Computed values

The point defect $\mathrm{Si_{Ge}}$ (next to 3 Ge, 2 Ni, 2 Pd and 2 Zr) in Zr$_{2}$PdNiGe$_{4}$ (space group Pm, no. 6) (1 of 16 replaced) was studied in HSE06 hybrid DFT, where its N(E) within ~0.4 eV of E$_{F}$ equals 0.270 states/eV per atom.
Within MS0, the orthorhombic cadmium metastannate (100) surface (thickness t = 11.2 Å) is found to have a calculated energy band gap of 1.38 eV. Experiment gives bulk CdSnO3 (Pnma) a band gap of 3.0 eV (powder).
Within GGA-PBEsol, the neutral point defect $\mathrm{V_{Ga}}$ (site 2 of 4) in Ce$_{2}$NiGa$_{10}$ (space group I4/mmm, no. 139) (26-atom supercell) is found to have an average outward displacement of the defect's nearest neighbors of -0.381 Å and a maximum atomic displacement in the host lattice of 0.651 Å.
Within r2SCAN meta-GGA, the point defect $\mathrm{Sn_{Al}}$ (6-fold site) in La$_{3}$NiAl$_{5}$ (space group P$\bar{6}$2m, no. 189) (with 10% tin) is found to have a lattice parameter along the a axis of 7.282 Å, a length of lattice vector c of 4.527 Å, an average distance from the dopant site to its 6 nearest neighbors of 2.948 Å and a ΔV/V (per-atom volumes) of 1.474 %.
the TaW$_{2}$Mo (110) surface (space group F$\bar{4}$3m, no. 216) (thickness t = 4.5 Å) was studied in HSE06 hybrid DFT, where its work function equals 4.52 eV.
the Pd$_{5}$Zn$_{2}$Al (100) surface (space group I4/mmm, no. 139) (thickness t = 10.0 Å) was studied in r2SCAN meta-GGA, where its mean distance to the closest neighbouring atom equals 2.581 Å, its vertical distance between the film's topmost and bottommost nuclei equals 8.301 Å and its shortest interatomic distance d$_{min}$ equals 2.502 Å.
The (100) surface of YbCeSe3 (space group Cmcm) (4.0 Å film) was studied in r2SCAN meta-GGA (remark: 4f levels left out), where its IP equals 5.99 eV.
the trirutile nickel tantalate (100) surface (thickness t = 9.5 Å) was studied in HSE06 hybrid DFT, where its IP equals 8.71 eV.
Within DFT-LDA, the Ti$_{4}$C$_{2}$SSe (11$\bar{2}$0) surface (space group P$\bar{6}$m2, no. 187) (thickness t = 6.4 Å) is found to have a work function of 4.28 eV.
Within HSE06 hybrid DFT, the Pt$_{5}$NiGe$_{4}$ (010) surface (space group Amm2, no. 38) (thickness t = 6.9 Å) (remark: doubtful: it includes the strain energy of another functional's geometry) is found to have a γ$_{surf}$ of 1.20 J m⁻².
the VMo$_{3}$ (110) surface (space group Fm$\bar{3}$m, no. 225) (thickness t = 4.4 Å) was studied in PET-OMat-S (machine-learned potential), where its γ$_{surf}$ equals 2.69 J m⁻².
Within HSE06 hybrid DFT, the La$_{2}$AlSi (110) surface (space group P2$_{1}$/m, no. 11) (thickness t = 10.0 Å) is found to have a work function of 2.73 eV.
The point defect $\mathrm{Si_{S}}$ in 2H-tungsten(IV) sulfide (1 of 16 replaced) was studied in DFT-LDA (remark: doubtful: it includes the strain energy of another functional's geometry), where its ΔE$_{sub}$ equals 3.97 eV.
VTaNbC$_{3}$ (space group P3m1, no. 156) was studied in HSE06 hybrid DFT, where its elastic stiffness c33 equals 608.5 GPa, its elastic stiffness c44 equals 260.3 GPa and its Hill-averaged Poisson ratio equals 0.217.
Within r2SCAN meta-GGA, the NbRh$_{5}$ (100) surface (space group Cmmm, no. 65) (thickness t = 7.7 Å) is found to have a γ$_{surf}$ of 2.79 J m⁻².
Within HSE06 hybrid DFT, the TaNbGe (001) surface (space group Pnma, no. 62) (thickness t = 8.4 Å) is found to have a work function of 4.30 eV.